DFT results

| compound | symmetry | system | method | remark | result | expt. |
|---|---|---|---|---|---|---|
| InGaSb2 | P3m1 | +3% shear strain between [11-20] and [1-100] | HSE06 | doubtful: the step to a band edge, which was taken from another method's bands, may not hold here | theoretical electronic band gap 0.0 eV | unstrained Ga0.5In0.5Sb (alloy, F-43m): band gap 0.43 eV |
| monoclinic PtSnS$_4$ | P2/m, monoclinic | - | PBE | - | electron effective mass 0.45 m_0 | - |
| trigonal ScAuSe$_2$ | P3m1, trigonal | - | PET-MAD-S 1.6 (machine-learned potential) | without LO-TO splitting | highest Γ-point phonon frequency 293 1/cm | - |
| tetragonal SnFeCu$_2$Se$_4$ | I$\bar{4}$2m, tetragonal | - | r2SCAN | - | formation energy -0.4 eV/atom | formation enthalpy -0.329 eV/atom (298.15 K, calorimetry of direct synthesis from the elements) |
| orthorhombic Sn$_4$Ni | Ccce, orthorhombic | - | MACE-MPA-0 (machine-learned potential) | - | volume per atom 23 Å^3/atom | - |
| orthorhombic ordered Sr$_{0.5}$Ca$_{0.5}$F$_2$ | Imma, orthorhombic | - | LDA | - | theoretical electronic band gap 6.9 eV | - |
| rhombohedral Mn$_2$IrBa$_3$O$_9$ | R3m, rhombohedral | -4.5% biaxial strain in the (0001) plane | MACE-MPA-0 (machine-learned potential) | - | volume per atom 13 Å^3/atom | - |
| 6H-SiC | P6$_3$mc, hexagonal | -1% biaxial strain in the (10-10) plane | PET-OMat-S (machine-learned potential) | - | ΔE vs. the undeformed cell 3.583 meV per atom; mean in-plane stress (negative in compression) -5.547 GPa | - |
| tetragonal ordered Ge$_{0.2}$Si$_{0.8}$C | I$\bar{4}$m2, tetragonal | +1.6% biaxial strain in the (001) plane | GFN1-xTB (tight binding) | doubtful | electron effective mass 0.42 m_0 | - |
| RbOH | Cmcm | +4.5% shear strain between [010] and [001] | r2SCAN | - | mean distance to the closest neighbouring atom 1.553 angstrom; shortest Rb–X distance (X in the first shell) 2.734 angstrom; largest Rb–ligand distance in the first coordination shell 3.206 angstrom | - |
| monoclinic Ta$_3$GeSi$_5$ | Cm, monoclinic | - | PBE | - | formation energy -0.4 eV/atom | - |
| tetragonal In$_2$SbBi | P4mm, tetragonal | -2.4% biaxial strain in the (110) plane | PBE+D3(BJ) | doubtful | DOS near E$_F$ (about ±0.2 eV) 0.366 states/eV per atom; ΔE vs. the undeformed cell 6.982 meV per atom | - |